Ba$_2$PrSbO$_6$ (space group R$\bar{3}$, no. 148); DFT (r2SCAN); largest local spin magnetic moment μ$_{spin}$: 1.825 μB
LaHfNO$_2$ (space group I2$_1$2$_1$2$_1$, no. 24); PBE0-1/3; computed width of the largest electronic gap close to E$_F$: 4.910 eV; computed gap between the highest occupied and lowest unoccupied levels: 4.910 eV [observed: LaHfNO2 (Pnma): band gap = 3.35 eV]
Ba$_5$Bi$_2$O$_2$(001) (space group C2/m, no. 12), 15.5 Å thick film; MS0 (remark: doubtful: it includes the strain energy of another functional's geometry); surface energy per unit area: 0.4 J m⁻²
ZrNiAuAl(10$\bar{1}$0) (space group P$\bar{3}$m1, no. 164), 11.0 Å thick film; DFT (r2SCAN); work function Φ: 3.8 eV
CsCuS (space group Cmcm, no. 63), chlorine-on-sulfur substitution, 1 of 12 replaced; hybrid DFT (HSE06); computed width of the largest electronic gap close to E$_F$: 1.121 eV; computed gap between the highest occupied and lowest unoccupied levels: 1.121 eV; total magnetic moment per cell: 1 μB; largest local spin magnetic moment μ$_{spin}$: 0.120 μB
Cu4In3Sn3Sb2 (space group Cm); DFT (r2SCAN); cell volume per atom: 22 A^3/atom
CaNi2Ga (space group P63/mmc), (10-10) surface, 7.1 Å film; hybrid DFT (HSE06); average DOS within approximately ±0.2 eV of the Fermi level: 0.359 states/eV per atom
GdNiO$_3$ (space group R$\bar{3}$c, no. 167), strontium-on-gadolinium substitution, 1 of 8 replaced; TM (remark: doubtful: it includes the strain energy of another functional's geometry); ΔE$_{sub}$: 2.4 eV
RbNaTlBi(11$\bar{2}$0) (space group R3m, no. 160), 5.3 Å thick film; TM; E$_{vac}$ − E$_{VBM}$: 2.4 eV
TiCo8 (space group I4/mmm), neutral Co vacancy (next to 10 Co and 2 Ti), 27-atom cell, Ti-rich; r2SCAN+rVV10 (remark: doubtful: it includes the strain energy of another functional's geometry); ΔE$_f$: 1.6 eV
CuAuSn (space group F$\bar{4}$3m, no. 216), neutral tin vacancy, pure-element reservoirs, 24-atom supercell; PET-OMat-S (machine-learned potential); ΔE$_f$: 1.7 eV
InAu (space group Pm$\bar{3}$m, no. 221); PBEsol+SOC; average DOS within approximately ±0.4 eV of the Fermi level: 0.411 states/eV per atom